First-principles data

LDA predicts that TaNbFe4In2 (R-3m) (remark: doubtful) has a density of states N(E) averaged over approximately EF ± 0.2 eV of 0.249 states/eV per atom.
PBEsol predicts that orthorhombic TiMo2Si6 (C222) (under +4.5% shear between [010] and [001]) has a density of states N(E) averaged over approximately EF ± 0.2 eV of 0.396 states/eV per atom, an E_strain of 12.35 meV per atom and a shear stress of 6.460 GPa.
rev-vdW-DF2 gives trigonal NiAl2 (P-3m1) (uniaxial [0001] strain of -2.4%) a density of states N(E) averaged over approximately EF ± 0.2 eV of 0.414 states/eV per atom.
PBEsol predicts that hexagonal ordered Au2Ge1.5Si1.5 (P-6m2) has a density of states N(E) averaged over approximately EF ± 0.2 eV of 0.410 states/eV per atom.
PBEsol gives rhombohedral AgLi5AlSn (R3m) (uniaxial [0001] strain of -0.8%) a density of states N(E) averaged over approximately EF ± 0.2 eV of 0.322 states/eV per atom, an E_strain of 0.390 meV per atom and a uniaxial tensile stress (negative in compression) of -0.751 GPa.
PBE predicts that tetragonal Fe3PtNi (P4mm) has a density of states N(E) averaged over approximately EF ± 0.2 eV of 0.832 states/eV per atom, a spin polarisation of the electronic states near the Fermi level of -39.87 % and a largest on-site spin moment of 2.811 μB.
vdW-DF2 predicts that tetragonal MgTiCo6C2 (P4/mmm) ([100] axis strained by +2%, remaining dimensions unchanged) (remark: doubtful: the average over energy may be far from the value at the Fermi level itself, and can even change the other way) has a density of states N(E) averaged over approximately EF ± 0.2 eV of 0.450 states/eV per atom.
MS2 predicts that white tin (Sn) ([110] axis strained by -2.4%, remaining dimensions unchanged) has a density of states N(E) averaged over approximately EF ± 0.2 eV of 0.477 states/eV per atom and a Fermi-surface average of vF of 12.72 10⁵ m/s.
PBE predicts that Au has a density of states N(E) averaged over approximately EF ± 0.2 eV of 0.290 states/eV per atom, a Fermi-surface average of vF of 13.31 10⁵ m/s, a Voigt–Reuss–Hill shear modulus of 18.84 GPa, an E_VRH of 54.11 GPa, an elastic stiffness constant C11 of 155.1 GPa and an elastic stiffness constant C12 of 132.9 GPa. In experiments on Au (Fm-3m), the shear modulus is 28 GPa (fcc, polycrystal), the Young's modulus is 79 GPa, the C11 is 192.9 GPa (fcc, single crystal, 298 K, adiabatic) and the C12 is 157 GPa (fcc).
RPBE predicts that hexagonal Nb4WC2N3 (P-6m2) has a density of states N(E) averaged over approximately EF ± 0.2 eV of 0.359 states/eV per atom.
optB88-vdW gives HfTiVN3 (I4mm) (+0.5% biaxial strain in the (001) plane) a density of states N(E) averaged over approximately EF ± 0.2 eV of 0.525 states/eV per atom.
PBEsol gives orthorhombic Nb4CN3 (Pmmm) a density of states N(E) averaged over approximately EF ± 0.2 eV of 0.472 states/eV per atom.
r2SCAN predicts that orthorhombic NbNBr (Pmn2_1) (uniaxial [100] strain of +1.5%) has a density of states N(E) averaged over approximately EF ± 0.2 eV of 0.429 states/eV per atom.
r2SCAN gives WC-type NbN (+1% (0001) biaxial strain, out-of-plane dimension fixed) a density of states N(E) averaged over approximately EF ± 0.2 eV of 0.086 states/eV per atom, an E_strain of 5.330 meV per atom and a mean biaxial stress (tension positive) of 7.782 GPa.
revTPSS gives tetragonal Cu2Te (I4_1/amd) (remark: doubtful) a density of states N(E) averaged over approximately EF ± 0.2 eV of 0.037 states/eV per atom.
PBEsol gives Pt6GeSi2 (P31m) (at 2 GPa) a density of states N(E) averaged over approximately EF ± 0.2 eV of 0.178 states/eV per atom.